Simulation summary

Q: What does PBEsol give for Co7Ta3W3 [R3m, No. 160]?
A: The formation energy is -0.19 eV/atom.

Q: What does MACE-MPA-0 (machine-learned potential) give for Ti3SrBa2O9 [Cmmm, No. 65]?
A: The formation energy is -3.24 eV/atom.

Q: What does r2SCAN give for GeTi2SnS6 [P4/mmm] (remark: doubtful: it includes the strain energy of another functional's geometry)?
A: The formation energy is -0.58 eV/atom.

Task: estimate the PBE result for WRuO5 [Pmma, No. 51].
Answer: formation energy -1.58 eV/atom

Task: estimate the BLYP result for SnTiCa2O6 [P4/mmm, No. 123] (remark: doubtful: it includes the strain energy of another functional's geometry).
Answer: formation energy -2.62 eV/atom

As measured, NaSb (P21/c) has a formation enthalpy of -66.2 kJ/mol (at 298 K).
Q: What does r2SCAN give for NaSb [P63/mmc]?
A: The formation energy is 0.27 eV/atom.

Q: What does MACE-MPA-0 (machine-learned potential) give for CuCrWS4 [P2/m]?
A: The formation energy is -0.42 eV/atom.

Q: What does r2SCAN give for AlFe2Y2Sb [Amm2, No. 38] (remark: doubtful)?
A: The formation energy is -0.36 eV/atom.

Task: estimate the rev-vdW-DF2 result for MoWS2Se2 [P-6m2, No. 187].
Answer: formation energy -0.78 eV/atom

Task: estimate the PBEsol result for CdSn5S6 [Cmm2] (remark: doubtful: it includes the strain energy of another functional's geometry).
Answer: formation energy -0.39 eV/atom

Task: estimate the PBE result for NiCoGe [P3m1, No. 156].
Answer: formation energy -0.19 eV/atom

Q: What does PBE give for Pb2TiC3 [P3m1, No. 156] (remark: doubtful: it includes the strain energy of another functional's geometry)?
A: The formation energy is 1.28 eV/atom.

Task: estimate the r2SCAN result for ReMoSe4 [P-6m2, No. 187] (remark: doubtful: it includes the strain energy of another functional's geometry).
Answer: formation energy -0.42 eV/atom

Q: What does LDA give for Ag2CdTl [Pmm2] (remark: doubtful: it includes the strain energy of another functional's geometry)?
A: The formation energy is 0.11 eV/atom.

Task: estimate the PBEsol result for La2NiAlO6 [P4/mmm].
Answer: formation energy -2.86 eV/atom

Task: estimate the r2SCAN+rVV10 result for Ga3InTeSe3 [P3m1, No. 156].
Answer: formation energy -0.58 eV/atom